{"compound": "gold (Au)", "system": "biaxially strained by -3% in the (111) plane", "method": "DFT-LDA", "atomic volume [Å3/atom]": 16, "lab value": "unstrained Au (Fm-3m): volume 16.88 Å³/atom (293 K, diffraction)"}
{"compound": "HfVGa", "space_group": "P4/nmm", "method": "HSE", "atomic volume [Å3/atom]": 17}
{"compound": "orthorhombic MnRh", "space_group": "No. 51", "method": "r²SCAN", "remark": "not the ground state; doubtful", "atomic volume [Å3/atom]": 12, "lab value": "MnRh (Pm-3m): volume 14.10 Å³/atom (diffraction)"}
{"compound": "hexagonal copper trifluoride (CuF3)", "space_group": "No. 182", "method": "r²SCAN", "atomic volume [Å3/atom]": 11}
{"compound": "orthorhombic NbReMo2Se8", "space_group": "No. 25", "system": "biaxially strained by +1.5% in the (010) plane", "method": "r2SCAN+rVV10", "atomic volume [Å3/atom]": 21}
{"compound": "monoclinic Pd5Sn", "space_group": "No. 12", "system": "biaxially strained by +3% in the (010) plane", "method": "HSE", "atomic volume [Å3/atom]": 16}
{"compound": "monoclinic CaLaLiS3", "space_group": "No. 12", "method": "r2SCAN+rVV10", "atomic volume [Å3/atom]": 23}
{"compound": "orthorhombic Pd3Zn", "space_group": "No. 47", "method": "GGA-PBEsol", "atomic volume [Å3/atom]": 14}